Simulation summary

[HSE] NiCoS2 in R-3m: volume = 16 Å³/atom
[r²SCAN] RbCd₄P₂As in No. 166, +1% biaxial strain in the (0001) plane: volume = 26 Å³/atom
[r²SCAN] CdAu₂Al in No. 123: volume = 17 Å³/atom
[DFT-LDA] RbIF in No. 139: volume = 27 Å³/atom
[r²SCAN] SnSiGe₂ in No. 115, -1.5% biaxial strain in the (001) plane: volume = 24 Å³/atom
[SOGGA] AgCd₂Ga in No. 160: volume = 18 Å³/atom
[HSE06+D3(BJ)] Hf₄TiS₆Se₄ in No. 156, +1% uniaxial strain along [1-100]: volume = 22 Å³/atom
[r²SCAN] AlB2-type ZrB₂ in No. 191: volume = 10 Å³/atom; vs experiment: volume = 10.18 Å³/atom (diffraction)